Simulation summary

Ir2Ru4Nb3Hf3 (space group P4/mmm, no. 123)
functional: PBEsol
remark: without LO-TO splitting
highest zone-center phonon frequency: 194 cm⁻¹

V4C2GaSn (space group P-6m2, no. 187)
functional: PBEsol
remark: without LO-TO splitting
highest zone-center phonon frequency: 698 cm⁻¹

Mg2BeTe2Se (space group Cm, no. 8)
functional: r2SCAN
remark: without LO-TO splitting
highest zone-center phonon frequency: 478 cm⁻¹

ZnHg2PbTe4 (space group I-4, no. 82)
functional: MACE-MPA-0 (machine-learned potential)
remark: without LO-TO splitting
highest zone-center phonon frequency: 138 cm⁻¹

kesterite SnHgCu2Se4
functional: PET-MAD-S 1.6 (machine-learned potential)
remark: without LO-TO splitting
highest zone-center phonon frequency: 204 cm⁻¹

Ca3Cd2AsP3 (space group Cm)
functional: PET-OMAD-S (machine-learned potential)
remark: without LO-TO splitting
highest zone-center phonon frequency: 334 cm⁻¹

HfCaN2 (space group I4_1/amd, no. 141)
functional: PET-OMAD-S (machine-learned potential)
remark: without LO-TO splitting
highest zone-center phonon frequency: 545 cm⁻¹

Ti3Ni5Al2 (space group P4/mmm)
functional: SevenNet-0 (machine-learned potential)
remark: without LO-TO splitting
highest zone-center phonon frequency: 281 cm⁻¹

YMoN3 (space group Ama2)
functional: PET-OMAD-S (machine-learned potential)
remark: without LO-TO splitting
highest zone-center phonon frequency: 899 cm⁻¹

K3Cl2Br (space group P-3m1, no. 164)
functional: PBEsol
remark: without LO-TO splitting
highest zone-center phonon frequency: 176 cm⁻¹

Ta2MoO8 (space group Cmm2)
functional: PBEsol
remark: without LO-TO splitting
highest zone-center phonon frequency: 954 cm⁻¹

anti-NiAs-type rhodium monoboride
functional: PBEsol
remark: without LO-TO splitting
highest zone-center phonon frequency: 590 cm⁻¹

Al3Ga5N4Sb4 (space group R3m, no. 160)
functional: SevenNet-0 (machine-learned potential)
remark: without LO-TO splitting
highest zone-center phonon frequency: 572 cm⁻¹

molybdenum phosphide (MoP) (space group P6_3/mmc, no. 194), -2% (0001) biaxial strain
functional: r2SCAN
remark: without LO-TO splitting
highest zone-center phonon frequency: 468 cm⁻¹
experiment: unstrained MoP (P-6m2): highest zone-centre phonon 409 cm⁻¹ (single crystal, Raman at room temperature)

In2Cu2NiAgZr2 (space group P-4m2, no. 115)
functional: PET-OMat-S (machine-learned potential)
remark: without LO-TO splitting
highest zone-center phonon frequency: 211 cm⁻¹

Mg2ZnAl (space group Amm2)
functional: SOGGA
remark: without LO-TO splitting
highest zone-center phonon frequency: 310 cm⁻¹